First-principles data

formula & space group & system & functional & remark & result & measured \\
\hline
Mg$_2$ZnCdO$_4$ & No. 82 & - & SCAN+rVV10 & - & formation energy -2.19 eV/atom & - \\
MgLu2SiO6 & I4/m & - & MS-PBEl & - & theoretical band gap 4.26 eV & - \\
Pb$_4$SSe$_3$ & No. 160 & - & PBEsol & - & formation energy -0.32 eV/atom & - \\
MgCd$_3$S$_4$ & No. 160 & -4.5% biaxial strain in the (10-10) plane & PET-OMAD-S (machine-learned potential) & - & energy relative to the unstrained cell 23.54 meV/atom; mean in-plane stress, positive in tension -3.488 GPa & - \\
In$_3$Ge$_2$Bi$_2$ & No. 12 & - & HSE12s & without LO-TO splitting & highest zone-center phonon frequency 208 cm-1 & - \\
SrRu$_2$As$_2$ & No. 139 & - & r²SCAN+rVV10 & - & volume 19.6 Å³/atom & - \\
Li$_5$PS & No. 123 & -0.8% uniaxial strain along [001] & r²SCAN+D3(BJ)-ATM & - & static dielectric constant 13.7 & - \\
ZrRu$_2$Si & No. 225 & - & r2SCAN & - & bulk modulus 237 GPa & - \\
ZrCoGe2 & P4/nmm & - & r2SCAN & - & formation energy -0.51 eV/atom & - \\
W$_6$IrNi & No. 200 & on the lattice of Nb6IrNi & HSE06 & - & density of states within about 0.2 eV of the Fermi level 0.943 states/eV per atom & - \\
ζ-Ti$_4$N$_3$ & - & - & r2SCAN & - & lattice constant a 2.992 Å; lattice constant c 28.91 Å; density 5.190 g/cm³; mean distance to the nearest neighbour 2.096 Å & - \\
B$_3$PAsSb & No. 156 & - & r²SCAN+SOC & - & volume 14.4 Å³/atom & - \\
CsK$_4$CuO$_2$Se & No. 123 & - & r2SCAN & - & formation energy -1.22 eV/atom & - \\
CaO & - & +1% biaxial strain in the (110) plane & PET-OMat-S+D3(BJ) (machine-learned potential) & without LO-TO splitting & highest zone-center phonon frequency 274 cm-1 & unstrained CaO (Fm-3m): highest zone-centre phonon = 295 cm⁻¹ (infrared dielectric response) \\
ZnTl$_2$Se$_4$ & No. 111 & - & PBEsol & - & volume 27.5 Å³/atom & - \\
BaAu$_2$GaGe & No. 119 & - & SevenNet-0 (machine-learned potential) & - & volume 24.1 Å³/atom & - \\
La4Zn2O & I4/mmm & - & PBEsol & - & density of states within about 0.2 eV of the Fermi level 0.641 states/eV per atom; shear modulus (Hill average) 20.58 GPa; Young's modulus (Hill average) 55.41 GPa; elastic constant C11 110.3 GPa; elastic constant C12 24.90 GPa; elastic constant C13 42.79 GPa & - \\
K2RbSc3S6 & Cm & - & PBEsol & without LO-TO splitting & highest zone-center phonon frequency 333 cm-1 & - \\
ZrTiCo$_2$Cu$_2$In$_2$ & No. 115 & -1.6% biaxial strain in the (110) plane & HSE06 & - & theoretical band gap 0.00 eV & - \\
Zr$_2$ZnN & No. 63 & - & r²SCAN+D3(BJ)+SOC & - & theoretical band gap 0.00 eV & - \\
Li2O & Fm-3m & +4.5% uniaxial strain along [001], other dimensions held & PBEsol & - & lowest optical phonon at the zone centre (negative if imaginary) 405.6 cm⁻¹; mean electronic relative permittivity 2.961; long-wavelength refractive index (mean over directions) 1.721; birefringence (extraordinary less ordinary index) -0.005 & unstrained Li2O (Fm-3m): electronic permittivity = 2.68 (infrared reflectivity); unstrained Li2O (antifluorite (C1), Fm-3m): refractive index = 1.644 (at 589 nm) \\
Ge$_2$CdS$_2$Te & No. 156 & - & PET-OMAD-S (machine-learned potential) & - & volume 21.6 Å³/atom & - \\
CrB-type TaB & - & +1.6% biaxial strain in the (001) plane & HSE06 & without LO-TO splitting & highest zone-center phonon frequency 636 cm-1 & - \\
CuInSe$_2$ & No. 156 & - & PBEsol & - & volume 24.0 Å³/atom & CuInSe2 (I-42d): volume = 24.30 Å³/atom (293 K, diffraction) \\
Y6In2O & Fm-3m & - & PET-OMAD-S (machine-learned potential) & without LO-TO splitting & highest zone-center phonon frequency 351 cm-1 & - \\
VRuCu2 & P4/mmm & - & HISS & - & theoretical band gap 0.00 eV & - \\
GeSi$_2$ & No. 74 & +0.5% uniaxial strain along [010] & Tersoff (force field) & - & volume 20.9 Å³/atom & - \\
Ba$_2$Nb$_2$O$_7$ & No. 12 & -1.5% uniaxial strain along [010] & r2SCAN & without LO-TO splitting & highest zone-center phonon frequency 889 cm-1 & - \\
W$_2$P & No. 140 & - & PET-OMat-S (machine-learned potential) & without LO-TO splitting & highest zone-center phonon frequency 386 cm-1 & - \\
HfPt$_3$S$_8$ & No. 164 & - & r²SCAN+D3(BJ) & without LO-TO splitting & highest zone-center phonon frequency 345 cm-1 & - \\
Cs$_2$SeF$_4$Cl$_2$ & No. 87 & - & AM05 & doubtful & formation energy -1.90 eV/atom & - \\
In5N2PAs2 & R3m & +2.4% biaxial strain in the (0001) plane & HSE06 & - & theoretical band gap 0.00 eV & - \\